## Ca2CrReO6 (Fm-3m, cubic)
r²SCAN results
maximum local magnetic moment: 2.15 μ_B
saturation magnetisation μ_0M_s: 0.10 T
Fermi-level spin polarization magnitude: 100 %

## YbVO3 (Pnma, orthorhombic)
r²SCAN+U results
maximum local magnetic moment: 1.42 μ_B
saturation magnetisation μ_0M_s: 0.21 T
Fermi-level spin polarization magnitude: 100 %
experimental value: ordered moment = 1.2 μB (distorted perovskite, for V, 4.2 K, neutron diffraction)

## LaMnSi3 (I4mm, tetragonal)
r²SCAN results
maximum local magnetic moment: 2.56 μ_B
saturation magnetisation μ_0M_s: 0.30 T
Fermi-level spin polarization magnitude: 41 %
energy advantage of parallel spin alignment over the best alternative arrangement: 9.4 meV per magnetic atom

## NaFeF4 (P-1, triclinic)
PBE results
maximum local magnetic moment: 3.81 μ_B
saturation magnetisation μ_0M_s: 0.23 T
energy advantage of parallel spin alignment over the best alternative arrangement: -136 meV per magnetic atom

## BaMnRhP2 (P4/nmm)
r²SCAN results
maximum local magnetic moment: 3.66 μ_B
saturation magnetisation μ_0M_s: 0.00 T
Fermi-level spin polarization magnitude: 0.0 %
energy advantage of parallel spin alignment over the best alternative arrangement: -487 meV per magnetic atom

## MnCrO5 (C2/c, monoclinic)
r²SCAN+U results
maximum local magnetic moment: 2.66 μ_B
saturation magnetisation μ_0M_s: 0.40 T
Fermi-level spin polarization magnitude: 100 %
energy advantage of parallel spin alignment over the best alternative arrangement: 16.4 meV per magnetic atom

## WMnP (Pnma)
r²SCAN results
maximum local magnetic moment: 2.10 μ_B
saturation magnetisation μ_0M_s: 0.00 T
Fermi-level spin polarization magnitude: 0.0 %
energy advantage of parallel spin alignment over the best alternative arrangement: -74 meV per magnetic atom

## Ba2CrO3I (P4/nmm, tetragonal)
r²SCAN+rVV10 results
maximum local magnetic moment: 2.26 μ_B
saturation magnetisation μ_0M_s: 0.00 T
energy advantage of parallel spin alignment over the best alternative arrangement: -1.9 meV per magnetic atom

## CsYCoS3 (Cmcm)
r²SCAN+rVV10 results
maximum local magnetic moment: 2.26 μ_B
saturation magnetisation μ_0M_s: 0.00 T
energy advantage of parallel spin alignment over the best alternative arrangement: -46 meV per magnetic atom

## anti-CdCl2-type Y2C
r²SCAN+rVV10 results
maximum local magnetic moment: 0.02 μ_B
saturation magnetisation μ_0M_s: 0.05 T
Fermi-level spin polarization magnitude: 6 %
energy advantage of parallel spin alignment over the best alternative arrangement: 16 meV per magnetic atom

## MgCoFe4O8 (C2/m, monoclinic)
r²SCAN+U results
maximum local magnetic moment: 3.95 μ_B
saturation magnetisation μ_0M_s: 0.24 T
energy advantage of parallel spin alignment over the best alternative arrangement: -210 meV per magnetic atom

## Cr3GeN (P-42_1m, tetragonal)
r²SCAN results
maximum local magnetic moment: 2.51 μ_B
saturation magnetisation μ_0M_s: 0.00 T
Fermi-level spin polarization magnitude: 0.0 %

## MnBi (P6_3/mmc, hexagonal)
PBE results
maximum local magnetic moment: 3.59 μ_B
saturation magnetisation μ_0M_s: 0.88 T
Fermi-level spin polarization magnitude: 1 %
energy advantage of parallel spin alignment over the best alternative arrangement: 82 meV per magnetic atom
experimental value: ordered moment = 3.8 μB (low-temperature phase (LTP), for Mn, low temperature, approximate, neutron scattering), saturation magnetisation = 0.779 T (298 K)

## MnFe3Al2 (Cmmm, orthorhombic)
PBEsol results
maximum local magnetic moment: 1.62 μ_B
saturation magnetisation μ_0M_s: 0.00 T
Fermi-level spin polarization magnitude: 0.0 %
energy advantage of parallel spin alignment over the best alternative arrangement: -11 meV per magnetic atom

## Zr6NiGa2 (P-62m, hexagonal)
r²SCAN results
maximum local magnetic moment: 0.05 μ_B
saturation magnetisation μ_0M_s: 0.05 T
Fermi-level spin polarization magnitude: 19 %
energy advantage of parallel spin alignment over the best alternative arrangement: 0.0 meV per magnetic atom

## CsCrBr2Cl (Pbcn, orthorhombic)
r²SCAN+rVV10 results
maximum local magnetic moment: 3.41 μ_B
saturation magnetisation μ_0M_s: 0.00 T
energy advantage of parallel spin alignment over the best alternative arrangement: -40 meV per magnetic atom

## hematophanite (Pb4Fe3O8Cl)
r²SCAN+U results
maximum local magnetic moment: 3.88 μ_B
saturation magnetisation μ_0M_s: 0.00 T
energy advantage of parallel spin alignment over the best alternative arrangement: -262 meV per magnetic atom
experimental value: ordered moment = 3.94 μB (for Fe, at 10 K, by neutron diffraction, on a powder)

## Rb3WTe4 (Cmcm)
r²SCAN+rVV10 results
maximum local magnetic moment: 0.68 μ_B
saturation magnetisation μ_0M_s: 0.03 T
Fermi-level spin polarization magnitude: 100 %
energy advantage of parallel spin alignment over the best alternative arrangement: 4 meV per magnetic atom

## LiNi2FeO4 (P2/m, monoclinic)
HSE06 results
maximum local magnetic moment: 3.97 μ_B
saturation magnetisation μ_0M_s: 0.00 T
energy advantage of parallel spin alignment over the best alternative arrangement: -82 meV per magnetic atom

## CaMnF5 (Immm, orthorhombic)
r²SCAN+U results
remark: the magnetic order is undecided
maximum local magnetic moment: 3.27 μ_B
saturation magnetisation μ_0M_s: 0.45 T
energy advantage of parallel spin alignment over the best alternative arrangement: 0.0 meV per magnetic atom

## EuCuScS3 (Cmcm, orthorhombic)
r²SCAN+rVV10 results
remark: the magnetic order is undecided
maximum local magnetic moment: 6.79 μ_B
saturation magnetisation μ_0M_s: 0.00 T
energy advantage of parallel spin alignment over the best alternative arrangement: -1 meV per magnetic atom

## Cs4FeS5 (Cmmm)
r²SCAN+rVV10 results
maximum local magnetic moment: 3.24 μ_B
saturation magnetisation μ_0M_s: 0.00 T
energy advantage of parallel spin alignment over the best alternative arrangement: -575 meV per magnetic atom

## V3O5 (P2/c, monoclinic)
HSE06 results
maximum local magnetic moment: 1.49 μ_B
saturation magnetisation μ_0M_s: 0.14 T
energy advantage of parallel spin alignment over the best alternative arrangement: -4 meV per magnetic atom
experimental value: ordered moment = 0.67 μB (for V, 1.5 K, neutron powder diffraction)

## TiVO4 (Cm, monoclinic)
r²SCAN results
maximum local magnetic moment: 0.99 μ_B
saturation magnetisation μ_0M_s: 0.17 T
Fermi-level spin polarization magnitude: 100 %
energy advantage of parallel spin alignment over the best alternative arrangement: 16 meV per magnetic atom

## UPtAs (C2/m, monoclinic)
r²SCAN results
maximum local magnetic moment: 2.58 μ_B
saturation magnetisation μ_0M_s: 0.53 T
Fermi-level spin polarization magnitude: 55 %

## Y2NiFeO6 (P2_1/c, monoclinic)
r²SCAN+U results
remark: the magnetic order is undecided
maximum local magnetic moment: 3.72 μ_B
saturation magnetisation μ_0M_s: 0.64 T
Fermi-level spin polarization magnitude: 100 %
energy advantage of parallel spin alignment over the best alternative arrangement: 3 meV per magnetic atom

## Ba2CrRuO6 (P6_3mc, hexagonal)
r²SCAN results
maximum local magnetic moment: 2.11 μ_B
saturation magnetisation μ_0M_s: 0.00 T
energy advantage of parallel spin alignment over the best alternative arrangement: -339 meV per magnetic atom

## VOCl2 (C2/c, monoclinic)
r²SCAN+rVV10 results
maximum local magnetic moment: 0.69 μ_B
saturation magnetisation μ_0M_s: 0.00 T
energy advantage of parallel spin alignment over the best alternative arrangement: -5 meV per magnetic atom

## post-perovskite CaIrO3
r²SCAN results
remark: the magnetic order is undecided
maximum local magnetic moment: 0.41 μ_B
saturation magnetisation μ_0M_s: 0.00 T
Fermi-level spin polarization magnitude: 0.0 %
energy advantage of parallel spin alignment over the best alternative arrangement: -2 meV per magnetic atom
experimental value: saturation moment per atom = 0.008 μB (polycrystal, 5 K, SQUID magnetometry)

## CoRh3 (P6_3/mmc, hexagonal)
r²SCAN results
maximum local magnetic moment: 2.28 μ_B
saturation magnetisation μ_0M_s: 0.85 T
Fermi-level spin polarization magnitude: 14 %
energy advantage of parallel spin alignment over the best alternative arrangement: 32 meV per magnetic atom

## LiCr2O4 (C2/c)
r²SCAN+U results
maximum local magnetic moment: 2.34 μ_B
saturation magnetisation μ_0M_s: 0.00 T
energy advantage of parallel spin alignment over the best alternative arrangement: -6.5 meV per magnetic atom

## Rb2MnVO4 (I-4, tetragonal)
r²SCAN results
maximum local magnetic moment: 3.85 μ_B
saturation magnetisation μ_0M_s: 0.34 T
energy advantage of parallel spin alignment over the best alternative arrangement: -24.4 meV per magnetic atom